BaTiSi3O9 in P-6c2; vdW-DF2; B_0 107 GPa [expt.: bulk modulus = 117.9 GPa (benitoite, low-pressure hexagonal, single crystal, single-crystal X-ray diffraction compression)]
NaClO3 in P2_13; PBE0; B_0 25 GPa [expt.: bulk modulus = 25.89 GPa (cubic, 298 K, adiabatic, from single-crystal constants, resonance)]
Li in Im-3m; PBEsol; B_0 14 GPa [expt.: bulk modulus = 11.5 GPa (compressibility)]
Mn4Be3Si3O12S in P-43n; revPBE; B_0 105 GPa [expt.: bulk modulus = 111 GPa (helvite, single crystal, single-crystal compression)]
AlNb4C3 in P6_3/mmc; r2SCAN+D4; B_0 230 GPa
otavite (CdCO3) in R-3c; r2SCANh; B_0 109 GPa [expt.: bulk modulus = 98 GPa (powder, 295 K, X-ray P-V data to 7.3 GPa)]
CdSb in Pbca; AM05; B_0 45 GPa
zircon-type VErO4; MS2; B_0 147 GPa [expt.: bulk modulus = 134 GPa (single crystal, single-crystal XRD in helium)]